Calculated properties

Crystal  Symmetry  System  Method  Result  expt.
FeNiSi₄  I4₁/amd, No. 141  -  r2SCAN meta-GGA  frequency increase Δω of the highest Raman mode on a linear contraction of 1% 24.8 cm-1  -
ordered Mg₀.₃₇₅Cd₀.₆₂₅Sb  P1, No. 1  temperature: 300  r²SCAN+rVV10  maximum directional lattice thermal conductivity at 300 K from the Boltzmann transport equation with r2SCAN 1.52 W/m-K; r2SCAN-BTE orientationally averaged lattice thermal conductivity at 300 K in the isotopically pure limit 1.37 W/m-K; 4ph scattering rate Γ_4ph normalised by the total rate for heat-carrying modes at 300 K (BTE with r2SCAN force constants) 11.0 %; phonon mean free path at which the normalized cumulative κ_L reaches 0.5 (BTE with r2SCAN, T = 300 K) 99.7 nm; phononic thermal conductivity κ_ph parallel to the crystallographic a axis at 300 K from the BTE at the r2SCAN level 1.36 W/m-K; component of the lattice thermal conductivity tensor along b at 300 K (DFT-r2SCAN, BTE) 1.23 W/m-K  -
Cs₂AgNbTe₄  Fddd, No. 70  -  HSE06 hybrid DFT  calculated band gap E_g 1.94 eV  -
LaBe₂N₂  P4/mbm, No. 127  spin-orbit: if heavy  r2SCAN meta-GGA  ρ_ph(300 K) along the best-conducting direction (r2SCAN, SOC-corrected where applicable) 49.90 μΩ-cm; resistivity along the most resistive direction divided by that along the least resistive (r²SCAN, any spin-orbit correction included) 1.14; r2SCAN Ziman electron-phonon resistivity at 77 K, SOC-corrected where applicable 5.81 μΩ-cm; relative increase in electron-phonon resistivity with temperature at 300 K in r²SCAN (spin-orbit correction included, if any) 0.410 % per K; electron transport relaxation time τ_tr at 300 K (Drude model, r2SCAN, incl. any SOC correction) 4.9 fs; Drude plasma frequency from r2SCAN, SOC-corrected where applicable 4.37 eV  -
LiGaAlAsTe₂  Cmc2₁, No. 36  bands: hse06, direction: fastest, kelvin: 300, field: 100, length: 50  ensemble Monte Carlo (on r²SCAN's valleys corrected by HSE06)  longitudinal electron mobility (∥ E, Monte Carlo) 1200 cm² V⁻¹ s⁻¹  -
L10 PdCd  -  -  phonons alone in PBEsol, at 300 K  electron mean free path λ (300 K) 39.1 nm  -
BiCdO3  R3  wavelength: 430, thickness: 400, diameter: 20, bias: 0.8, gap: HSE06, bands: semilocal  AMSET (on r²SCAN's bands)  μ_n (photodiode) 6.4 cm² V⁻¹ s⁻¹; photodiode hole mobility μ_h 3.3 cm² V⁻¹ s⁻¹  -
(001)-oriented Pt₂TiO₄ surface  I4₁/amd, No. 141  -  r²SCAN+U  ionisation energy 7.32 eV  -
Ba₃Al₄O₉  P1̄, No. 2  -  r2SCAN meta-GGA  density 4.34 g cm⁻³; energy above the convex hull of competing phases -6 meV per atom; E_coh 6.15 eV per atom  -
inverse perovskite Ba₃SiO  -  -  r²SCAN+rVV10  magnetic moment 0.00 μB per atom  -
(111)-oriented BaI₂ surface  Pa3̄, No. 205  -  r2SCAN meta-GGA  ionisation energy 6.69 eV  -
Pt₂SnO₆  P2₁/c, No. 14  -  HSE06 hybrid DFT  cell volume per atom 11.1 Å³/atom  -
ZrMo₆O₂₀  C2/m, No. 12  -  rev-vdW-DF2  density 4.19 g cm⁻³; energy above the convex hull of competing phases 27 meV per atom  -
SiS  Cmc2₁, No. 36  -  derived from AMSET without the carriers' screening of phonons (r²SCAN's bands fitted to HSE06's, with spin-orbit coupling), and from the phonons' Boltzmann equation (r²SCAN+rVV10)  ZT_max (p-type, T = 900 K, κ_ph scaled from 300 K) 0.28  -
(107)-oriented Co₂Pt₃ surface  I4/mmm, No. 139  -  r2SCAN meta-GGA  electron work function 5.11 eV  -
Na₄Al₃Ge₃O₁₂Br sodalite  -  -  r2SCAN meta-GGA  cell volume per atom 16.3 Å³/atom  volume 16.35 Å³/atom (diffraction)
SnBi₈Se  I4, No. 79  -  r²SCAN+rVV10  visible light transmittance of a film 10 nm thick 14 %; negative of the ratio of the real to the imaginary part of the permittivity at 633 nm 0.61; reflectance R at λ = 633 nm 82 %; ΔR between polarizations at 633 nm 15 points; average interband ε_2 from 800 to 2500 nm 104.9; average C_abs/V of a small sphere in water (λ = 700–1350 nm) 1.2 μm² per μm³  -
NaCu₃HfSe₄  P4̄3m, No. 215  temperature: 900, bands: hse06, carriers: electrons, doping: 19  strained cells' levels (r²SCAN, without spin-orbit coupling)  deformation potential Ξ of the conduction band 3.1 eV  -
ordered BeGe₀.₅Si₀.₅N₂  I4̄, No. 82  -  HSE06 hybrid DFT  κ_L along the highest-κ_L direction (BTE, HSE06, 300 K) 112.39 W/m-K  -
NbReTe  F-43m  (110) surface  r2SCAN meta-GGA  surface energy γ 1.69 J/m^2  -
PtSiS  P213  -  HSE06 hybrid DFT  HSE06 minimum same-k energy spacing from the lowest conduction band to the next near the conduction band minimum (up to 5 eV) 0.12 eV; limited electron density-of-states effective mass (HSE06) 6.22 m0  -
β″-MgAl₃  -  -  r2SCAN meta-GGA  intrinsic resistivity at 300 K 3.9 μΩ-cm  -
(132)-oriented ZrRuSi₂ surface  Cmcm, No. 63  -  r2SCAN meta-GGA  surface energy γ 1.67 J/m^2  -
MgNi(BO3)2  R-3  -  r²SCAN+U  density 3.91 g cm⁻³; energy above the convex hull of competing phases 98 meV per atom  -